Computed values

Compound & Symmetry & Case & expt. & Functional & Calculated band gap [eV] \\
\hline
B₂CoFe & Pmc2₁ & - & - & r2SCAN & 0.00 \\
Bi₂O₆Sc & P321 & - & - & r2SCAN & 0.00 \\
Ti3AlC2 & P63/mmc & - & band gap 0 eV (MAX phase, a metal, no gap) & r2SCAN & 0.00 \\
Sr3(AsO4)2 & R-3m & - & - & G0W0 with spin-orbit coupling & 7.31 \\
CdCuGaS₃ & Cm & - & - & r2SCAN & 0.57 \\
AgBC₄N₄ & P4̄3m & - & - & HSE06 & 5.99 \\
La3GaO6 & Cmc21 & - & - & DD-r2SCANH with spin-orbit coupling & 6.49 \\
Aurivillius-phase Bi₂O₉SrTa₂ & Cmc2₁ & - & band gap 3.94 eV (photoconductivity) & HSE06 & 3.74 \\
2H-Se₂W & - & - & band gap 1.2 eV (n-type) & HSE06 & 1.50 \\
AlCNSi & P3m1 & - & - & GW (G0W0 from r2SCAN) & 1.94 \\
B20 RuSi & - & - & band gap 0.31 eV (activated resistivity) & evGW0 & 0.48 \\
BiF₄K & P4/mmm & - & - & r2SCAN & 4.11 \\
cubic CdS & F4̄3m & - & band gap 2.5 eV (β, zincblende) & r2SCAN+rVV10 & 1.51 \\
Al₅Cu₂Y & Immm & - & - & r2SCAN & 0.00 \\
Ca2AsI & R-3m & - & - & DD-r2SCANH with spin-orbit coupling & 2.59 \\
rocksalt NSc & Fm3̄m & - & band gap 0.9 eV & r2SCAN & 0.33 \\
Ga₂MgN₄Sn & Pmn2₁ & - & - & HSE06 & 2.61 \\
Ca6N3ClF2 & P-3m1 & - & - & DD-RSH-CAM & 4.03 \\
FeCo8 & I4/mmm & - & - & r2SCAN & 0.00 \\
Ca2SF2 & P-3m1 & - & - & an optimally tuned hybrid & 6.15 \\
Sc4PdPt2 & R-3m & - & - & r2SCAN & 0.00 \\
CrB-type ScSi & Cmcm & - & band gap 0 eV (metallic, no gap) & r2SCAN & 0.00 \\
BaO₆Te₂ & Cmcm & - & - & HSE06 & 3.33 \\
Y3MnC3 & Cmcm & - & - & r2SCAN & 0.00 \\
Sr3Cu2Sc2O5S2 & I4/mmm & - & band gap 3.14 eV (undoped) & r2SCAN & 2.26 \\
ordered Mg₀.₅Zn₀.₅Se & I4̄2d & - & - & HSE06 & 3.01 \\
AlCOSc & P6₃mc & - & - & HSE06 & 2.17 \\
Ba₃O₈Ta₂ & R3̄m & - & - & HSE06 & 6.06 \\
Ruddlesden-Popper Ba₂O₄Sn & - & - & - & HSE06 & 4.37 \\
Fe₂HfSi₂ & Pbcm & - & - & r2SCAN & 0.00 \\
C₃La₂N₆ & C2/m & - & - & r2SCAN & 3.05 \\
ordered CdTe₀.₂₅S₀.₇₅ & R3m & start: HSE06 & - & GW (G0W0 from HSE06) & 1.16 \\